Task: estimate the r²SCANh result for dolomite-type BaTi(BO3)2 (R-3).
Answer: calculated minimum direct band gap 3.91 eV, calculated band gap in the presence of spin-orbit coupling 3.89 eV, crystallographic density Dx 4.20 g cm⁻³ and energy relative to the most stable decomposition products -6 meV per atom

Q: What does DFT-HSE06 give for GaLaTeO6 (P312)?
A: The calculated minimum direct band gap is 5.29 eV and the calculated band gap in the presence of spin-orbit coupling is 5.15 eV.

Q: What does DFT-HSE06 give for Al2Be2CSe3 (P-4m2)?
A: The calculated minimum direct band gap is 2.55 eV.

Task: estimate the DFT-HSE06 result for Tl2SiTe3 (P2_1/c).
Answer: calculated minimum direct band gap 1.16 eV

Task: estimate the DFT-HSE06 result for ordered Mg0.8Cd0.2Se (P3m1).
Answer: calculated minimum direct band gap 2.62 eV

Q: What does DFT-HSE06 give for SnBa2O2S2 (I4/mmm)?
A: The calculated minimum direct band gap is 1.86 eV.

Task: estimate the r²SCAN+U result for MnMg2F6 (P-31m).
Answer: calculated minimum direct band gap 5.05 eV

Task: estimate the r²SCAN+U result for CrLi3F6 (P2_1/c).
Answer: calculated minimum direct band gap 4.24 eV

Q: What does DFT-HSE06 give for Cs3SrBiZrTe3 (P21/c)?
A: The calculated minimum direct band gap is 1.94 eV.

Q: What does r²SCAN+rVV10 give for ZnBe3Te4 (I-42m)?
A: The calculated minimum direct band gap is 2.33 eV.

Task: estimate the DFT-HSE06 result for Tl4GeSe4 (P-42_1c).
Answer: calculated minimum direct band gap 1.70 eV, calculated band gap in the presence of spin-orbit coupling 1.54 eV, crystallographic density Dx 6.49 g cm⁻³ and energy relative to the most stable decomposition products 12 meV per atom
When Tl4GeSe4 (monoclinic) is measured, the band gap is 1.6 eV and the density is 7.644 g/cm³ (X-ray density).

Task: estimate the DFT-HSE06 result for AlGaO3 (P6_3/mmc).
Answer: calculated minimum direct band gap 5.10 eV, calculated band gap in the presence of spin-orbit coupling 5.09 eV, crystallographic density Dx 5.07 g cm⁻³ and energy relative to the most stable decomposition products 52 meV per atom
In the lab, AlGaO3 (alloy, R-3c) shows a band gap of 6.45 eV (film, XPS energy-loss onset).

Task: estimate the DFT-HSE06 result for Cu2YGdO4 (R-3m).
Answer: calculated minimum direct band gap 4.00 eV and calculated band gap in the presence of spin-orbit coupling 3.87 eV

Q: What does DFT-HSE06 give for alumotantite (TaAlO4)?
A: The calculated minimum direct band gap is 5.07 eV, the calculated band gap in the presence of spin-orbit coupling is 5.01 eV, the crystallographic density Dx is 7.55 g cm⁻³ and the energy relative to the most stable decomposition products is 13 meV per atom.
When TaAlO4 (Pbcn) is measured, the density is 7.47 g/cm³ (alumotantite).

Task: estimate the DFT-HSE06 result for PtNiS2Cl2 (R-3m).
Answer: calculated minimum direct band gap 2.77 eV

Task: estimate the DFT-HSE06 result for NaTaO2 (P63/mmc).
Answer: calculated minimum direct band gap 2.35 eV, calculated band gap in the presence of spin-orbit coupling 2.26 eV, crystallographic density Dx 9.05 g cm⁻³ and energy relative to the most stable decomposition products 18 meV per atom

Q: What does DFT-HSE06 give for ordered Mg0.5Zn0.5Te (R3m)?
A: The calculated minimum direct band gap is 2.46 eV and the calculated band gap in the presence of spin-orbit coupling is 2.16 eV.

Q: What does DFT-HSE06 give for InIr2Ta2Sb (P-4m2)?
A: The calculated minimum direct band gap is 1.13 eV.

Q: What does r²SCAN+rVV10 give for CdTe2 (Cc)?
A: The calculated minimum direct band gap is 0.71 eV.

Task: estimate the DFT-HSE06 result for Cs3Rb5S4H4I4 (R3m).
Answer: calculated minimum direct band gap 4.57 eV and calculated band gap in the presence of spin-orbit coupling 4.42 eV

Task: estimate the r²SCAN0 result for K4Hf2O2F10 (C2/m).
Answer: calculated minimum direct band gap 7.67 eV, crystallographic density Dx 4.65 g cm⁻³ and energy relative to the most stable decomposition products 57 meV per atom

Task: estimate the DFT-HSE06 result for Pb2Se5 (P2_12_12).
Answer: calculated minimum direct band gap 1.56 eV and calculated band gap in the presence of spin-orbit coupling 1.37 eV

Q: What does HSE06+D3 give for TeO2 (C2/c)?
A: The calculated minimum direct band gap is 4.86 eV, the calculated band gap in the presence of spin-orbit coupling is 3.79 eV, the crystallographic density Dx is 5.86 g cm⁻³ and the energy relative to the most stable decomposition products is 12 meV per atom.
Measurements on TeO2 (alpha-TeO2 (paratellurite), P41212) find a smallest direct gap of 3.79 eV (powder, diffuse reflectance spectroscopy). Measurements on TeO2 (tetragonal, P41212) find a density of 5.99 g/cm³ (298 K, X-ray density). Measurements on TeO2 (α, P41212) find an optical gap of 3.75 eV.

Task: estimate the r²SCAN+U result for Ti3FeCu3ErO12 (R-3) (remark: 4f levels left out).
Answer: calculated minimum direct band gap 1.71 eV